1. Ge6S3SeTe2 in P1, no. 1, neutral selenium antisite on the tellurium site (site 1 of 2), 24-atom cell, chemical potentials of the pure elements: r2SCAN (remark: doubtful: it includes the strain energy of another functional's geometry) energy of formation -0.5 eV
2. KPtO6I in P312, no. 149: r²SCAN+D3(BJ)-ATM (remark: doubtful) directional harmonic mean hole mass ⟨1/mh*⟩⁻¹ 7.733 m_e
3. Hf2TiV2Se10 in P-3m1, no. 164, neutral titanium antisite on the hafnium site, 45-atom host supercell: rVV10 mean density of states in a window of roughly ±0.4 eV centred on EF 0.518 states/eV per atom, near-EF spin polarization 53.06 %, M_tot per cell 6.643 μB, max. atomic spin moment ms 1.291 μB
4. Sr2RhGa6, thin film exposing the (10-10) face, approximately 10 Å thick, indexed in the ordered unit cell, with Sn on the outermost Ga sites: EV93 mean density of states in a window of roughly ±0.2 eV centred on EF 0.403 states/eV per atom
5. TaGe in P213: rMS-RPBEl mean density of states in a window of roughly ±0.4 eV centred on EF 0.375 states/eV per atom
6. Ir2CoZn(100) surface in I-4m2, no. 119, t_film = 3.7 Å: LDA mean density of states in a window of roughly ±0.2 eV centred on EF 1.077 states/eV per atom, near-EF spin polarization 6.92 %, max. atomic spin moment ms 1.140 μB
7. Bi2InSbTe6 in Imm2, no. 44: r2SCAN mean density of states in a window of roughly ±0.2 eV centred on EF 0.528 states/eV per atom
8. Li2CdSiS4 in I-4, no. 82, vanadium substituting for silicon, 1/4 substitution: r2SCAN ΔE_sub 0.2 eV
9. MgPb2S2Se in P3m1, no. 156: EV93 directional harmonic mean hole mass ⟨1/mh*⟩⁻¹ 0.263 m_e
10. BaYLiSe3 in P21/m: PET-OMAD-S (machine-learned potential) Debye temperature derived from elastic moduli 247.8 K
11. URuB4(010) surface in Cmmm, no. 65, t_film = 14.0 Å: LDA+SOC vacuum work function 3.5 eV
12. omega-phase Ti: r2SCAN unit-cell edge length a 4.568 Å, cell parameter along the c axis 2.825 Å, crystal density 4.672 g/cm^3, mean nearest-neighbour (NN) spacing 2.700 Å, min. internuclear distance 2.637 Å [lab value: a = 4.625, c = 2.813 Å (ω, hexagonal, 298 K); Ti (P63/mmc): density = 4.5 g/cm³ (wire)]
13. Hg3S2F2 in I213, no. 199: r2SCAN unit-cell edge length a 8.182 Å [lab value: a = 8.14 Å]
14. Y2FeGa6, thin film exposing the (111) face, thickness t ≈ 15 Å (ordered-cell indices): PBEsol vacuum work function 4.2 eV
15. Rb2LiVS4(010) surface in Fddd, no. 70, t_film = 16.3 Å: HISS E_vac − E_VBM 6.0 eV
16. Hf6VSb2 in P31m, no. 157: r²SCAN+SOC mean density of states in a window of roughly ±0.4 eV centred on EF 0.729 states/eV per atom
17. IrSbP in P21/c, (010) surface, 6.2 Å film: HSE06 calculated E_gap 0.9 eV
18. Si7C in Pm, no. 6, arsenic substituting for silicon (site 2 of 7), 1/28 substitution: PBEsol mean density of states in a window of roughly ±0.4 eV centred on EF 0.157 states/eV per atom
19. Zr3Ru4Ga in R-3m, no. 166, indium substituting for gallium, 1/4 substitution: r2SCAN ΔE_sub 0.5 eV
20. La2FeCoO6 in R-3, no. 148: PBEsol lowest optical phonon frequency at Γ (imaginary shown as negative) 54.37 cm⁻¹
21. HfTe2Se in Pm, no. 6: rVV10 mean bond length at the Te site for 4-fold coordination 2.982 Å, mean bond length at the Se site for 4-fold coordination 2.929 Å
22. CoPt7Ge4 in Pm, no. 6: PET-OMat-S (machine-learned potential) cell volume per atom 15 Å^3/atom
23. Ag8Cu in P-1, no. 2: EAM (force field) G_Hill 28.83 GPa, Hill Young's modulus EH 79.36 GPa, Poisson's ratio (Voigt–Reuss–Hill average) 0.376, polycrystalline longitudinal sound velocity 3.752 km s⁻¹, polycrystalline transverse sound velocity 1.671 km s⁻¹, Debye temperature derived from elastic moduli 220.3 K
24. Mn3GeC in I4/mcm, no. 140, nitrogen substituting for carbon, 1/8 substitution: PBEsol+DMFT maximum PM-phase persistent d-shell moment 1.262 μB, highest instantaneous on-site magnetic moment of the d electrons 2.361 μB
25. Na2AuSn3 in P63/mmc, no. 194, tungsten substituting for sodium (6-fold site), 1/8 substitution: PBEsol (remark: doubtful) ΔE_sub 4.5 eV
26. Hf2IrSi2 in P4/mbm: r2SCAN cell volume per atom 16 Å^3/atom
27. U2Ni3Al in P63/mmc: r2SCAN (remark: doubtful) E_form -0.4 eV/atom
28. Y2PdGa(110) surface in Fm-3m, no. 225, t_film = 9.9 Å: HSE06 (remark: doubtful: it includes the strain energy of another functional's geometry) E_surf 1.0 J/m^2
29. Sc2CoSnO6 in R3, neutral O vacancy (site 2 of 2), 40-atom cell, from the pure elements: PBEsol energy of formation 4.7 eV
30. ZrVS4 in Pc, no. 7: OFR2 mean density of states in a window of roughly ±0.4 eV centred on EF 0.258 states/eV per atom, near-EF spin polarization 80.04 %, max. atomic spin moment ms 1.244 μB
31. CuPt-ordered In2PAs in R3m, (11-20) surface, 8.5 Å film: WC (remark: doubtful: it includes the strain energy of another functional's geometry) E_surf 0.6 J/m^2
32. CaY2Zn2 in P4/mbm, no. 127: HSE06 calculated E_gap 0.0 eV